Computed values

Compound	Space group	Theory	Result	measured
Zr₃In	Pm3̄n, #223	r²SCAN	volume per atom 22 Å³/atom	Zr3In (Pm-3m): volume 22.18 Å³/atom (diffraction)
TiTa₃Si₂	P2₁/m, #11	r²SCAN	formation energy -0.6 eV/atom	-